1. Ba6GeO8 (Fm-3m): r²SCAN formation energy -2.51 eV per atom
2. (111)-oriented Mn4FeGe surface (No. 65): r²SCAN surface energy 1.79 J/m²
3. Li2Ca (No. 227): r²SCAN volume 28.5 Å³ per atom; vs measured: volume = 28.94 Å³/atom (diffraction)
4. TaNb5C6 (No. 12), neutral vacant C site, C-rich regime: r²SCAN formation energy 0.17 eV
5. Ca3Pd6Bi5 (No. 71): r²SCAN volume 22.8 Å³ per atom
6. (120)-oriented Pd7Au4Hg surface (No. 2): RPBE surface energy 0.86 J/m²
7. Ca2Zn3Ga (Cm), (001) surface: r²SCAN surface energy 0.72 J/m²
8. (310)-oriented Cu5Zn4Te3O18 surface (No. 15): r²SCAN surface energy 0.84 J/m²